Calculated properties

GeSiN₂O in P2₁, No. 4 by PBEsol → lattice constant a 5.372 Å, b-axis lattice constant 4.987 Å, c-axis lattice parameter 5.389 Å, ρ_calc 3.728 g cm⁻³, nearest-neighbor distance averaged over all atoms 1.699 Å, conventional-cell β 116.7 deg
Bi₅SbS₉, nanosheet by LAK (remark: doubtful) → ionization potential 6.4 eV
antifluorite magnesium germanide in Fm-3m, No. 225, on the lattice of Mg2Si by optB88-vdW → Voigt–Reuss–Hill shear modulus 45.22 GPa, isotropic Young's modulus in the Voigt–Reuss–Hill (VRH) scheme 106.0 GPa, second-order elastic constant C11 115.2 GPa, second-order elastic constant C12 23.04 GPa, second-order elastic constant C44 44.66 GPa; vs experiment: unstrained Mg2Ge (Fm-3m): shear modulus = 46.9 GPa (single crystal, isotropic average of measured single-crystal elastic constants), C11 = 118 GPa (single crystal, 298 K, adiabatic), C12 = 23 GPa (single crystal, 298 K, adiabatic), C44 = 46.5 GPa (sound velocities)
ReHfS₃Se in P3m1, No. 156 by TPSS → D(E) averaged from about 0.2 eV below to about 0.2 eV above EF 0.459 states/eV per atom
Ru₃Cr₃P₂ in Pm, No. 6, +2% biaxial strain in the (010) plane, other dimensions held by PBEsol → D(E) averaged from about 0.2 eV below to about 0.2 eV above EF 0.907 states/eV per atom, mean in-plane stress σ∥ (positive = tensile) 11.24 GPa
K2BiSbTe4 in C2/m by PBEsol (remark: doubtful) → hole conductivity effective mass (directional harmonic mean) 0.802 m0
NaCl-type scandium bismuthide by r²SCAN+rVV10 → volume per atom 27 Å³/atom
CuAu-ordered In₀.₅Ga₀.₅P in P-4m2, No. 115 by GFN1-xTB (tight binding) → lowest optical-branch frequency at the BZ center (negative for an imaginary mode) 69.24 cm^-1
double perovskite cesium sodium lanthanum chloride by PBE → volume per atom 35 Å³/atom
InScO3 in R3c by PBEsol → volume per atom 12 Å³/atom
Ca2AgSn in Amm2 by r2SCAN (remark: doubtful: it includes the strain energy of another functional's geometry) → E_f -0.5 eV atom⁻¹
V₃Rb₂O₈ in P4bm, No. 100 by PBE+U → volume per atom 18 Å³/atom
Pb2GaNbO6 in Amm2 by PBEsol → E_f -1.9 eV atom⁻¹
TaCu₃Te₃Se in R3m, No. 160, +2.4% biaxial strain in the (10-10) plane by PBEsol → c-axis lattice parameter 10.44 Å, ρ_calc 6.854 g cm⁻³, nearest-neighbor distance averaged over all atoms 2.496 Å, shortest bond length from Cu to its first coordination sphere 2.425 Å, longest Cu bond length in the first coordination shell 2.985 Å
RbKCu2O4 in Amm2, -1.6% biaxial strain in the (001) plane by PBEsol → ΔE vs. the undeformed cell 3.191 meV/atom, mean in-plane stress σ∥ (positive = tensile) -1.602 GPa
PtBi₂ (platinum dibismuthide) in P-3m1, No. 164 by PET-MAD-S 1.6 (machine-learned potential) → volume per atom 27 Å³/atom; vs experiment: PtBi2 (Pa-3): volume = 25.09 Å³/atom (diffraction)
Ni₂PdCoGe₄ in Pm, No. 6, -0.75% uniaxial strain along [100] by PBEsol → D(E) averaged from about 0.2 eV below to about 0.2 eV above EF 0.318 states/eV per atom, ΔE vs. the undeformed cell 0.300 meV/atom, stress along the uniaxial loading direction (positive for tension) -0.723 GPa
ordered Sn₀.₆₂₅Ge₀.₃₇₅O in Cm, No. 8, at 0.5 GPa by rev-vdW-DF2 (remark: doubtful: the cell's symmetry or starting geometry may have kept it from a lower structure) → volume per atom 16 Å³/atom
ordered In₁.₅Ga₀.₅O₃ in R3, No. 146, -1.2% uniaxial strain along [0001] by RPBE → computed min. direct gap 1.442 eV
ordered Al₁.₅Ga₀.₅O₃ in R32, No. 155, R32 order with 46% unlike pairs by MACE-MPA-0 (machine-learned potential) → E_f -2.9 eV atom⁻¹
GaBAs₂ in P-4m2, No. 115 by r2SCAN → Voigt–Reuss–Hill shear modulus 73.32 GPa, isotropic Young's modulus in the Voigt–Reuss–Hill (VRH) scheme 176.6 GPa, second-order elastic constant C11 204.8 GPa, second-order elastic constant C12 28.84 GPa, second-order elastic constant C13 59.00 GPa
ordered In₀.₅Al₀.₅As₀.₈₇₅Sb₀.₁₂₅ in Pm, No. 6 by PBE → volume per atom 27 Å³/atom
SnAg₂Sc₂ in P4/mbm, No. 127 by PET-OMat-S (machine-learned potential) → lowest optical-branch frequency at the BZ center (negative for an imaginary mode) 50.05 cm^-1
orthorhombic GeS in Pnma by rVV10 → bulk modulus 31 GPa; vs experiment: bulk modulus = 40.7 GPa (alpha-SnS type)
MnHfSr₂O₆ in P4/mmm, No. 123, +2.4% biaxial strain in the (001) plane by PET-OMat-S (machine-learned potential) (remark: not the ground state) → volume per atom 14 Å³/atom
W₂PbCaO₈ in I-4, No. 82, at 15 GPa by BLYP → computed band gap 2.5 eV
CuV₃P₄O₁₆ in Pm, No. 6 by r2SCAN → net spin moment 0.2 μB/atom
SrCa2F6 in I4/mmm by LDA → lowest optical-branch frequency at the BZ center (negative for an imaginary mode) 116.4 cm^-1
Ge₂Bi₂SeTe₄ in Cm, No. 8, +2% biaxial strain in the (001) plane by PET-MAD-S 1.6 (machine-learned potential) → volume per atom 34 Å³/atom
Na₃InF₆ (sodium hexafluoroindate) in Fm-3m, No. 225 by HSE06 → computed min. direct gap 7.005 eV
Ba (barium metal) in Fm-3m, No. 225 by PBEsol → volume per atom 59 Å³/atom; vs experiment: Ba (Im-3m): volume = 63.44 Å³/atom (300 K, diffraction)
NiAs-type molybdenum mononitride in P6₃/mmc, No. 194 by PW91 → D(E) averaged from about 0.2 eV below to about 0.2 eV above EF 0.487 states/eV per atom, average vF 6.718 10⁵ m/s